Calculated properties

Zr2Ti3N5 (space group R-3m) (-1% uniaxial strain along [1-100]) was studied in PET-OMat-S (machine-learned potential), where its V/N equals 11 Å³ per atom.
rock-salt NaBr (space group Fm-3m) (at 8 gigapascals) was studied in GW (G₀W₀@PBE), where its theoretical minimum direct band gap equals 7.203 eV. When NaBr (rock-salt, Fm-3m) at ambient pressure is measured, the band gap is 7.5 eV (approximate).
HgCd3S3Se (space group P3m1) was studied in Stillinger-Weber (force field), where its polycrystalline shear modulus in the Voigt-Reuss-Hill approximation equals 34.21 GPa, its E_VRH equals 86.06 GPa, its elastic stiffness c11 equals 106.8 GPa, its elastic stiffness c12 equals 36.31 GPa, its elastic stiffness c13 equals 33.48 GPa and its elastic stiffness c33 equals 112.8 GPa.
HfWV2O8 (hafnium tungsten vanadium oxide) (space group P2) was studied in rVV10, where its net spin moment equals 0.3 Bohr magnetons per atom.
Within DFT (LDA), Ti3Co3Ge2Si (space group P-6) (biaxial ε∥ = +1.5%, (10-10) plane) is found to have a net spin moment of 0.0 Bohr magnetons per atom.
γ-Nb4N3 (biaxial ε∥ = +3%, (001) plane) was studied in LDA (VWN), where its near-Fermi-level density of states (DOS, window half-width ≈ 0.2 eV) equals 0.429 states/eV per atom.
Within DFT (LDA), NiPS3 (space group C2/m) (+1% biaxial strain in the (001) plane) is found to have a net spin moment of 0.0 Bohr magnetons per atom.
kesterite-type Cu2ZnSnS4 was studied in PET-MAD-S 1.6+D3(BJ) (machine-learned potential), where its V/N equals 20 Å³ per atom. In experiments on Cu2ZnSnS4 (I-4), the volume is 20.02 Å³/atom (293 K, diffraction).
Within optB88-vdW, SrHfO3 (strontium hafnium oxide) (space group Cmcm) is found to have a theoretical Eg of 4.1 eV. Experiment gives SrHfO3 (cubic perovskite, Pm-3m) a band gap of 6.1 eV.
Sr4Cr2InO9 (strontium chromium indium oxide) (space group Fmm2) was studied in PBE+U, where its net spin moment equals 0.3 Bohr magnetons per atom.
Within LAK, In2TeP (space group R-3m) is found to have a near-Fermi-level density of states (DOS, window half-width ≈ 0.2 eV) of 0.203 states/eV per atom and an average Fermi velocity of 11.72 10⁵ m/s.
rhombohedral Sb (space group R-3m) was studied in DFT-PBEsol, where its lowest zone-center optical phonon frequency (negative if imaginary) equals 88.43 cm-1.
Within Buckingham (force field), TiO2 (space group Fd-3m) (-1.2% biaxial strain in the (001) plane) is found to have a strain energy per atom of 0.669 meV atom⁻¹ and a ⟨σ∥⟩ (tension positive) of -0.348 GPa.
Within WC, Cr2Cl5 (chromium chloride) (space group C2/c) is found to have a net spin moment of 1.0 Bohr magnetons per atom.
SnPtS3Se (space group Ima2) was studied in SevenNet-0 (machine-learned potential), where its V/N equals 24 Å³ per atom.
VPtTe4 (vanadium platinum telluride) (space group C2/m) was studied in PBE+D3(BJ), where its net spin moment equals 0.2 Bohr magnetons per atom.
frankdicksonite (BaF2) was studied in GW (G₀W₀@PBE), where its theoretical Eg equals 9.5 eV. When BaF2 (Fm-3m) is measured, the band gap is 11.0 eV (cubic fluorite).
Within rev-vdW-DF2, ordered W0.5Mo0.5Te2 (space group P-6m2) (at 3 gigapascals) is found to have a lattice parameter a of 3.488 Å, a c of 13.60 Å, a crystal density of 9.159 g/cm³, a mean nearest-neighbour (NN) spacing of 2.719 Å, a shortest center-to-vertex distance in the W coordination polyhedron of 2.722 Å and a first-shell W bond distance (max.) of 2.722 Å.
Within HSE06@PBE, tetragonal HfO2 (biaxial ε∥ = -2.4%, (100) plane) is found to have a theoretical Eg of 6.4 eV. Experimentally, unstrained HfO2 (phase not stated) has a band gap of 5.8 eV (approximate).
Within PET-OMat-S (machine-learned potential), BaSr2Nb3O9 (barium strontium niobium oxide) (space group P4/mmm) (+2.4% equibiaxial strain in (110), other strain components zero) is found to have a strain energy per atom of 17.38 meV atom⁻¹ and a ⟨σ∥⟩ (tension positive) of 7.923 GPa.
Within DFT-r2SCAN, Rb2Mn2O3F2 (space group C2/m) is found to have a net spin moment of 0.9 Bohr magnetons per atom.
HfVO4 (hafnium vanadium oxide) (space group Cmmm) (uniaxial strain ∥ [001]: -0.5%) was studied in PET-OMat-S (machine-learned potential), where its V/N equals 12 Å³ per atom.
Within DFT-r2SCAN, WAlB3 (tungsten aluminum boride) (space group Cm) is found to have a near-Fermi-level density of states (DOS, window half-width ≈ 0.2 eV) of 0.085 states/eV per atom.
the La-Ag-Li compound LaAgLi (space group P-6m2) was studied in DFT-PBE, where its crystal density equals 5.640 g/cm³, its mean nearest-neighbour (NN) spacing equals 2.950 Å, its lattice parameter a equals 4.769 Å, its c equals 3.793 Å and its mean Li-site bond distance (CN = 3) equals 2.753 Å.
Within DFT-PBE, VMoS2Se2 (space group P-6m2) (keeping the TaMoS2Se2 lattice) is found to have a net spin moment of 0.2 Bohr magnetons per atom.
Within PBE+D3(BJ), ordered SnS1.5Se0.5 (space group Cm) (biaxial ε∥ = +0.75%, (100) plane) is found to have a strain energy per atom of 1.100 meV atom⁻¹ and a ⟨σ∥⟩ (tension positive) of 0.991 GPa.
Within PW91, Zr3CN2 (space group C2/m) (shear strain of +5.4% between the [001] and [010] directions) is found to have a theoretical Eg of 0.0 eV.
Within rev-vdW-DF2, Tl6GaSb (thallium gallium antimonide) (space group P-6m2) is found to have a near-Fermi-level density of states (DOS, window half-width ≈ 0.2 eV) of 0.464 states/eV per atom.
HfZr2VN4 (hafnium zirconium vanadium nitride) (space group C2/m) was studied in DFT-r2SCAN, where its crystal density equals 8.559 g/cm³, its mean nearest-neighbour (NN) spacing equals 2.212 Å, its lattice parameter a equals 10.46 Å, its cell length b equals 3.206 Å, its c equals 5.498 Å and its ∠(a, c) of the conventional cell equals 100.2 degrees.
A two-dimensional structure of ordered Sn0.5Ge0.5O (uniaxial strain εxx = +1.2%, x ∥ shortest lattice vector) was studied in DFT-r2SCAN, where its theoretical minimum direct band gap equals 3.533 eV.
Within EAM (force field), CuZr (space group Pm-3m) (-2% biaxial strain in the (111) plane) is found to have a strain energy per atom of 11.11 meV atom⁻¹ and a ⟨σ∥⟩ (tension positive) of -5.530 GPa.
Cu3Au-type PdAu3 was studied in PET-OMat-S (machine-learned potential), where its lowest zone-center optical phonon frequency (negative if imaginary) equals 86.12 cm-1.